First-principles data

r2SCAN+D4 gives h-boron nitride a volume per atom of 8.9 Å3/atom. As measured, it has a volume of 9.04 Å³/atom (diffraction).
r²SCAN predicts that CsCl-type PdBe(1 1 0) surface has a work function of 5.07 eV.
HSE06+D3 predicts that PbSiF6 (space group R-3m) has a magnetization M of 0.00 μ_B/atom.
r²SCAN predicts that tetragonal RhAuZn$_{2}$ (space group I4/mmm) has a magnetization M of 0.00 μ_B/atom.